ordered Cd0.5Zn0.5SnO3 in R3 (R3 order with 100% unlike pairs) was studied in MACE-MPA-0+D3(BJ) (machine-learned potential), where its cell volume per atom equals 12.1 Å^3/atom. Within DFT-LDA, Li3Bi in Fm-3m (at 2 GPa) is found to have a cell volume per atom of 16.8 Å^3/atom. Within GGA-PBE, RuRhCo2 in C2/m (-1% biaxial strain in the (100) plane) is found to have a cell volume per atom of 12.3 Å^3/atom. perovskite-type YRh3B in Pm-3m was studied in SevenNet-l3i5 (machine-learned potential), where its cell volume per atom equals 15.0 Å^3/atom. In experiments on it, the volume is 14.44 Å³/atom (diffraction). Within GGA-PBE, Ag2CaO2 in C2/c is found to have a cell volume per atom of 18.8 Å^3/atom. AgCuNiSn in F-43m was studied in AM05, where its cell volume per atom equals 14.8 Å^3/atom. 2H-CuGaO2 was studied in PET-OMat-S (machine-learned potential), where its cell volume per atom equals 11.4 Å^3/atom. As measured, CuGaO2 (R-3m) has a volume of 11.32 Å³/atom (diffraction). BiRuO3 in R3c was studied in GGA-PBE, where its cell volume per atom equals 12.4 Å^3/atom. TiSi2O6 in C222 was studied in rigid-ion Morse (force field), where its cell volume per atom equals 15.5 Å^3/atom. Within PET-OMat-S (machine-learned potential), ordered Al0.5Ga0.5N in R3m is found to have a cell volume per atom of 11.2 Å^3/atom. ordered Ba0.5Ca0.5NbO3 in P4/mmm was studied in r2SCAN+D3(BJ)-ATM, where its cell volume per atom equals 13.2 Å^3/atom. Within PET-MAD-S 1.6 (machine-learned potential), InLi3H8N4 in I-4 is found to have a cell volume per atom of 10.8 Å^3/atom. Within revPBE+D3(BJ), MgTe2 in R-3m is found to have a cell volume per atom of 31.8 Å^3/atom. Experiment gives MgTe2 (Pa-3) a volume of 28.89 Å³/atom (diffraction). Within r²SCAN, rock-salt SrTe in Fm-3m (+2% uniaxial strain along [111]) is found to have a cell volume per atom of 37.9 Å^3/atom. Within PET-MAD-S 1.6 (machine-learned potential), PbCaF4 in R-3m is found to have a cell volume per atom of 15.5 Å^3/atom. Re2Co4TlGa in R-3m was studied in PET-OMat-S (machine-learned potential) (remark: not the ground state), where its cell volume per atom equals 13.7 Å^3/atom.